Computed values

Experiment gives AlN (F-43m) a smallest direct gap of 5.93 eV (film, spectroscopic ellipsometry).
Q: What does HSE06 give for the (110) surface plane of aluminum nitride (AlN) (space group F-43m) (9.3 Å thick film)?
A: The computed smallest direct gap is 4.148 eV.

Q: What does HSE06@PBE give for an atomically thin sheet of BiSbS<sub>3</sub> (space group R3m) (2-layer stack)?
A: The computed smallest direct gap is 1.073 eV.

Experiment gives bulk SiO2 (P42/mnm) an optical gap of 8.75 eV (single crystal, 290 K, optical absorption threshold).
Q: What does HSE06@PBE give for the (110) surface plane of orthorhombic tridymite (silica) (space group C222<sub>1</sub>) (4.4 Å thick film)?
A: The computed smallest direct gap is 7.277 eV.

Q: What does PBEsol give for the (11-20) surface plane of In<sub>3</sub>P<sub>2</sub>As (space group P3m1) (10.5 Å thick film)?
A: The computed smallest direct gap is 0.943 eV.

Task: estimate the LDA result for the (110) surface plane of Na<sub>2</sub>LiGaAs<sub>2</sub> (space group Cmce) (4.6 Å thick film).
Answer: computed smallest direct gap 1.028 eV

Task: estimate the HSE06@PBE result for an atomically thin sheet of W<sub>2</sub>S<sub>3</sub>Se (space group Cm) (2-layer stack).
Answer: computed smallest direct gap 1.927 eV

Q: What does HSE06 give for an atomically thin sheet of SnSSe (space group Cm) (1L)?
A: The computed smallest direct gap is 1.654 eV.

In experiments on bulk CdSe (hexagonal, P63mc), the band gap is 1.74 eV.
Task: estimate the WC result for the (10-10) surface of wurtzite CdSe (space group P63mc) (11.4 Å film).
Answer: computed smallest direct gap 1.121 eV

Q: What does PBE give for the (010) surface plane of Ga<sub>2</sub>AlNP<sub>2</sub> (space group Cm) (5.5 Å thick film)?
A: The computed smallest direct gap is 1.011 eV.

As measured, Cd2P3I (Cc) has a band gap of 1.83 eV.
Q: What does HSE06@PBE give for Cd<sub>2</sub>P<sub>3</sub>I (space group C2/c)?
A: The computed smallest direct gap is 2.278 eV.

Measurements on ZnS (P63mc) find a band gap of 3.91 eV (2H, 2 K, gap at Gamma).
Q: What does HSE06@PBE give for hexagonal zinc sulfide?
A: The computed smallest direct gap is 3.229 eV.

Q: What does PBE0@PBE give for the (100) surface plane of GaAl<sub>2</sub>P<sub>2</sub>N (space group Imm2) (3.6 Å thick film)?
A: The computed smallest direct gap is 2.882 eV.

In the lab, BP (F-43m) shows a smallest direct gap of 4.25 eV (film, photo- and electroreflectance).
Task: estimate the PBEsol result for the (110) surface plane of zincblende boron phosphide (space group F-43m) (11.2 Å thick film) (remark: doubtful: the gap is so narrow that the bands may be crossed or inverted).
Answer: computed smallest direct gap 1.019 eV

Task: estimate the r2SCAN+D4 result for the (100) surface of InI (space group Cmcm) (9.5 Å film).
Answer: computed smallest direct gap 2.040 eV

Q: What does HSE06@PBE give for the (110) surface plane of HfSnS<sub>4</sub> (space group Imma) (10.2 Å thick film)?
A: The computed smallest direct gap is 1.981 eV.

Task: estimate the r2SCAN result for the (010) surface of CdV2O6 (space group C2/m) (7.2 Å film).
Answer: computed smallest direct gap 3.150 eV

Q: What does HSE06 give for the (010) surface plane of sinoite (disilicon dinitride oxide) (11.0 Å thick film)?
A: The computed smallest direct gap is 4.741 eV.

In the lab, bulk InS (β, orthorhombic) shows a smallest direct gap of 2.58 eV.
Q: What does LDA give for a sheet of InS (space group P63/mmc) (1 layer)?
A: The computed smallest direct gap is 1.866 eV.

Q: What does optB88-vdW give for ScGe<sub>2</sub>SbS<sub>5</sub> (space group P3m1)?
A: The computed smallest direct gap is 0.877 eV.

Experimentally, bulk TiO2 (anatase, I41/amd) has a smallest direct gap of 3.5 eV.
Q: What does r2SCAN+rVV10 give for the (110) surface plane of anatase titanium dioxide (space group I4<sub>1</sub>/amd) (9.3 Å thick film)?
A: The computed smallest direct gap is 2.651 eV.

Experiment gives bulk AlP (F-43m) a smallest direct gap of 3.55 eV (300 K).
Q: What does PBE give for the (10-10) surface plane of wurtzite aluminum phosphide (space group P6<sub>3</sub>mc) (13.4 Å thick film)?
A: The computed smallest direct gap is 1.921 eV.

Experiment gives bulk Sn3N4 (Fd-3m) a band gap of 1.6 eV (powder, soft X-ray absorption and emission spectroscopy).
Task: estimate the PBE result for the (0001) surface plane of β-tin nitride (space group P6<sub>3</sub>/m) (6.9 Å thick film).
Answer: computed smallest direct gap 0.253 eV

Q: What does PBE give for the (010) surface plane of TiGeO<sub>4</sub> (space group Cmmm) (6.5 Å thick film)?
A: The computed smallest direct gap is 1.835 eV.

Q: What does PBEsol give for the (010) surface plane of SnHfS<sub>3</sub> (space group Pnma) (5.5 Å thick film)?
A: The computed smallest direct gap is 1.614 eV.

Task: estimate the r2SCAN result for Ga<sub>3</sub>P<sub>2</sub>As (space group P3m1).
Answer: computed smallest direct gap 1.765 eV

Measurements on bulk V2O5 (Pmmn) find a smallest direct gap of 2.3 eV (powder, diffuse reflectance).
Task: estimate the HSE06 result for the (010) surface of alpha-V2O5 (space group Pmmn) (11.5 Å film).
Answer: computed smallest direct gap 3.058 eV

Task: estimate the HSE06@PBE result for the (11-20) surface plane of CdZnSeTe (space group R3m) (8.8 Å thick film).
Answer: computed smallest direct gap 2.167 eV